Compound, Symmetry, Case, observed, Functional, Remark, Result
intermetallic VPt4, I4/m, -, -, r2SCAN meta-GGA, -, cell length a 6.192 angstrom; lattice constant c 3.862 angstrom; theoretical density 18.65 g/cm³; mean nearest-neighbour distance 2.718 angstrom; mean interatomic distance between platinum and its 12 nearest neighbouring atoms 2.760 angstrom
cadmium mercury sulfide (CdHgS2), P4/nmm, (2+2) SL, -, MS-B86bl, -, DOS within ~0.4 eV of E_F 0.304 states/eV per atom
intermetallic V6GaIr, Pm-3, (1+1) SL, -, AM05, doubtful: it includes the strain energy of another functional's geometry, E_f -0.4 eV atom⁻¹
MgHf2C, R-3m, -, -, r2SCAN meta-GGA, -, E_f -0.6 eV atom⁻¹
magnesium scandium nitride (Mg2ScN), R-3m, -, -, GGA-PBEsol, -, E_f -0.3 eV atom⁻¹
PdPtNi2Ge2, P21/m, 2 + 2 superlattice, -, r2SCAN meta-GGA, -, theoretical density 11.53 g/cm³; mean nearest-neighbour distance 2.387 angstrom; cell length a 6.189 angstrom; cell length b 3.637 angstrom; lattice constant c 7.221 angstrom; cell angle beta (conventional cell) 90.06 °
yttrium nitride (Y2N), P6_3mc, -, -, LAK, doubtful: it includes the strain energy of another functional's geometry, E_f -1.2 eV atom⁻¹
C2CrHfN2Ti2, Cm, (2+2) SL, -, GGA-PBEsol, -, theoretical density 7.908 g/cm³; mean nearest-neighbour distance 2.066 angstrom; cell length a 10.01 angstrom; cell length b 3.068 angstrom; lattice constant c 5.266 angstrom; cell angle beta (conventional cell) 100.7 °
lanthanum gallium telluride (LaGaTe2), Pmn2_1, -, -, HSE06 hybrid DFT, -, optical absorption threshold at 10 per micron 2.053 eV; spectral reflectance at 589 nm 42.82 %; imaginary refractive index (589 nm) 0.584; index of refraction n for 193 nm light 1.147; imaginary refractive index (193 nm) 2.430
SnSiO4, I41/a, -, -, HSE06 hybrid DFT, -, theoretical band gap E_g 3.9 eV
intermetallic La2MnRh2, Immm, -, -, PET-OMat-S (machine-learned potential), -, atomic volume 22 Å3/atom
CrB-type YGe, Cmcm, -, "a = 4.262, b = 10.694, c = 3.941 Å (powder, diffraction, on the paper's own axes)", r2SCAN meta-GGA, -, cell length a 4.285 angstrom; cell length b 10.73 angstrom; lattice constant c 3.954 angstrom; theoretical density 5.901 g/cm³; mean nearest-neighbour distance 2.828 angstrom; mean interatomic distance between yttrium and its 7 nearest neighbouring atoms 3.041 angstrom